formula  space group  theory  remark  ΔEf [eV atom⁻¹]  observed
Lu₃SbO₃  #12  r²SCAN  doubtful: it includes the strain energy of another functional's geometry  -3.07  -
Hf₃Se₅Te  #146  r2SCAN+rVV10  doubtful: it includes the strain energy of another functional's geometry  -1.45  -
cesium thallium aluminum chloride (Cs₂TlAlCl₆)  #225  vdW-DF2  -  -2.18  -
intermetallic Cu₈In₃Sn  #160  LDA  -  -0.02  -
W4Te3  R-3m  vdW-DF-C09  doubtful: it includes the strain energy of another functional's geometry  0.70  -
C₂₄F₁₆N₂  #14  rVV10  -  -0.70  -
hafnium zirconium niobium sulfide (HfZr₂NbS₈)  #139  mBEEF  doubtful: it includes the strain energy of another functional's geometry  -1.12  -
MnCo2Cu4Pt  Fmm2  r²SCAN  -  -0.01  -
rubidium ruthenium iodide (Rb₂RuI₆)  #225  LDA  doubtful: it includes the strain energy of another functional's geometry  -0.99  -
As₃InS₆  #36  PET-MAD-S 1.6 (machine-learned potential)  -  -0.23  -
NbSnTeS₂Se  #8  r2SCAN+rVV10  -  -0.64  -
intermetallic SrCaPt₆In₄  #191  GGA-PBEsol  -  -0.63  -
NbNi3  P63/mmc  SOGGA11  -  -0.27  NbNi3 (Pmmn): formation enthalpy = -130 kJ/mol (give or take 0.049, by calorimetry)
MgHg₃Se₂Te₂  #35  WC  -  -0.40  -
titanium vanadium arsenide (TiVAs)  #189  MS-B86bl  doubtful: it includes the strain energy of another functional's geometry  -0.79  -
intermetallic IrAgCu₂Al₄  #156  r²SCAN  -  -0.40  -
ScAgGe2  P4/nmm  GGA-PBEsol  -  -0.43  -
intermetallic W₂RuAg  #123  RPA@r2SCAN  -  0.47  -
niobium molybdenum vanadium sulfide (Nb₂MoVS₈)  #25  r2SCAN+D3(BJ)-ATM  -  -1.18  -
intermetallic YPd₅Al₂  #139  HSE06  doubtful: it includes the strain energy of another functional's geometry  -1.14  -
Ti₃B₂O  #12  SevenNet-0 (machine-learned potential)  -  -1.26  -
tantalum carbide (TaC₂)  #191  GGA-PBEsol  -  1.28  -
Lu₆CN₂  #12  MACE-MPA-0 (machine-learned potential)  -  -0.96  -
TiSn₂TaSe₃S₅  #6  MS-PBEl  doubtful: it includes the strain energy of another functional's geometry  -0.63  -